Crystal  Symmetry  System  Theory  Remark  Result  expt.
HfTi2MoO8  Cmmm  -  PBEsol  -  computed band gap 0.0 eV  -
Al5InN4As2  Cm  -  PBEsol  -  average volume per atom 15 Å³ per atom  -
Mg6ZnO7  R-3m  (10-10)-plane biaxial strain: -1.5%  PBEsol  -  conduction-band effective mass 0.44 m0  -
Pt2GeSi  P4/mmm  under 8 GPa pressure  PBE  doubtful  lattice constant a 2.996 Å; lattice parameter c 6.659 Å  -
GeSb2Se2Te2  Imm2  -  SevenNet-l3i5 (machine-learned potential)  -  lowest ω_opt(Γ) (< 0 if imaginary) -97.86 cm⁻¹  -
CeC3O6H3  R3m  (0001)-plane biaxial strain: +1%  MACE-MPA-0 (machine-learned potential)  -  average volume per atom 11 Å³ per atom  unstrained CeC3O6H3 (R3m): volume 10.49 Å³/atom (296 K, diffraction)
Pd3NiSi8  Pmmm  -  MACE-MPA-0 (machine-learned potential)  -  Hill shear modulus 19.14 GPa; Young's modulus (Voigt–Reuss–Hill average) 54.84 GPa; ν_VRH 0.433; polycrystalline longitudinal elastic wave velocity v_l 5.520 km/s; polycrystalline shear wave velocity 1.897 km/s; θ_D from elastic constants 256.6 K  -
fcc Pt  -  -  WC  -  density of electronic states g(E) within roughly 0.2 eV on either side of the Fermi level 1.865 states/eV per atom; mean Fermi speed 4.155 10⁵ m/s  -
SnO2  Fd-3m  constrained to the TiO2 lattice  LDA  without LO-TO splitting  highest optical phonon frequency at Γ 1266 cm⁻¹  unstrained SnO2 (rutile, P42/mnm): highest zone-centre phonon 782 cm⁻¹ (single crystal, B2g)
Cd2ZnSe3  Imm2  -  HSE06@PBE  -  computed band gap 1.6 eV  Cd2ZnSe3 (alloy, P63mc): band gap 1.99 eV (295 K, photoluminescence)
TiNiGe2Si2  C2  -  PET-OMat-S (machine-learned potential)  -  average volume per atom 15 Å³ per atom  -
AgCu7O4  C2/m  (001)-plane biaxial strain: +4.5%  PBEsol  -  lattice constant a 6.637 Å; unit-cell parameter b 6.013 Å; lattice parameter c 8.049 Å; density 6.436 g/cm3; average nearest-neighbor distance 1.860 Å; shortest bond length from O to its first coordination sphere 1.820 Å  -
Mg4ZnCdO6  Pm  -0.5% biaxial strain in the (001) plane  MACE-MPA-0 (machine-learned potential)  -  average volume per atom 10 Å³ per atom  -
Mg3ScAg4  P4/mmm  P4/mmm ordered phase, 50% dissimilar pairs  r²SCAN+rVV10  doubtful: it includes the strain energy of another functional's geometry  energy relative to the Im-3m ordering -45.80 meV/atom  -
Ba2TiSnO6  P4/mmm  -  PBEsol  -  conduction-band effective mass 0.40 m0  -
ZnO  P42/mnm  -  PBE+D3(BJ)  -  Hill shear modulus 32.38 GPa; Young's modulus (Voigt–Reuss–Hill average) 89.44 GPa; total energy per atom referenced to the zinc-blende (B3) structure 26.73 meV/atom; ν_VRH 0.381; polycrystalline longitudinal elastic wave velocity v_l 5.603 km/s  ZnO (hexagonal, P63mc): shear modulus 45 GPa (293 K, polycrystal average from single-crystal data), Young's modulus 122 GPa (293 K, polycrystal average from single-crystal data); ZnO (wurtzite, P63mc): Poisson's ratio 0.357 (single crystal, 293 K, Hill average from single-crystal constants, ultrasonic pulse); ZnO (zincite, P63mc): longitudinal speed of sound 6.4 km/s